DFT results

Hf2Ti2Al3 (space group Cmmm), Sc substituting for Hf, 1 in 8 by GAM (remark: doubtful: it includes the strain energy of another functional's geometry) → substitution energy E_sub 0.43 eV
L10 CoPt (space group P4/mmm), Ir substituting for Pt, 25% Ir by WC → DOS near EF (about ±0.4 eV) 1.301 states/eV per atom, spin polarization near the Fermi level -30.12 %, total magnetization of the cell 8.625 μ_B, largest single-site spin moment (m_max) 1.751 μ_B
Ti4NiAl7 (space group Immm) by r2SCAN-L (remark: doubtful: it includes the strain energy of another functional's geometry) → formation enthalpy -0.47 eV/atom
cubic FeW3(110) (space group No. 225), film thickness 8.7 Å by rVV10 (remark: doubtful: it includes the strain energy of another functional's geometry) → surface energy per unit area 3.11 J m⁻²
Pd7Ag2, (10-11) thin film, roughly 11 Å in thickness, corresponding to a {311} face of the cubic parent by r2SCAN meta-GGA → work function Φ 4.78 eV
orthorhombic Fe5Si(010) (space group No. 65), film thickness 17.7 Å by DFT (PBEsol) → average nearest-neighbor distance 2.384 angstrom, z_max − z_min of the slab's atomic positions 15.71 angstrom, minimum nearest-neighbour distance 2.370 angstrom
ScPt2Zn (space group I-4m2) by r2SCAN meta-GGA → lattice parameter along the a axis 3.832 angstrom, c lattice constant 8.589 angstrom, crystal density 13.18 g cm⁻³, average nearest-neighbor distance 2.710 angstrom, minimum nearest-neighbour distance 2.710 angstrom
tetragonal Nb2RuIr9 (space group No. 123), Ru(Nb)^0 center, 48-atom supercell, elemental reference states by r2SCAN meta-GGA → formation enthalpy 2.78 eV
orthorhombic LaCeCuO4 (space group No. 63) by r2SCAN meta-GGA (remark: doubtful: it includes the strain energy of another functional's geometry) → formation enthalpy -3.00 eV/atom
cubic BaPtGe (space group No. 198) by r2SCAN meta-GGA → lattice parameter along the a axis 6.790 angstrom, crystal density 8.593 g cm⁻³, average nearest-neighbor distance 2.692 angstrom, minimum nearest-neighbour distance 2.442 angstrom; vs experiment: a = 6.747 Å (chiral cubic, single crystal, 300 K, x-ray diffraction)
LuYO4 (space group Cm), (010) surface, 5.4 Å film by r2SCAN+D3(BJ)-ATM → electron affinity (EA) 1.28 eV
Fe4Pt3Ni5 (space group Amm2), neutral Fe-on-Pt antisite (next to 6 Fe and 6 Ni), 24-atom cell, from the pure elements by r2SCAN meta-GGA → formation enthalpy 0.95 eV